formula; space group; system; theory; remark; top zone-centre optical mode [cm^-1]; experiment
trigonal In₂GaAsSb₂; P3m1, No. 156; -; PET-OMat-S (machine-learned potential); without LO-TO splitting; 198; -
trigonal CdMgS₂; P3m1, No. 156; -; SevenNet-l3i5 (machine-learned potential); without LO-TO splitting; 306; -
tetragonal SnSi₄Ge₅; I-4m2, No. 119; -; DFT-PBE; without LO-TO splitting; 385; -
tetragonal NiAgCo₂; P4mm, No. 99; -; EAM (force field); without LO-TO splitting; 278; -
Cu3Au-type HfRh₃; -; under 15 GPa; DFT-PBEsol; without LO-TO splitting; 242; -
wurtzite CdTe; P63mc; +0.5% biaxial strain in the (0001) plane; Stillinger-Weber (force field); without LO-TO splitting; 203; unstrained CdTe (F-43m): highest zone-centre phonon = 141 cm⁻¹ (Raman scattering)
tetragonal Sc₄AlN₅; I4/mmm, No. 139; -; PET-OMAD-S (machine-learned potential); without LO-TO splitting; 769; -
rhombohedral CdBe₄S₃Se₂; R3m, No. 160; -; DFT-PBEsol; without LO-TO splitting; 636; -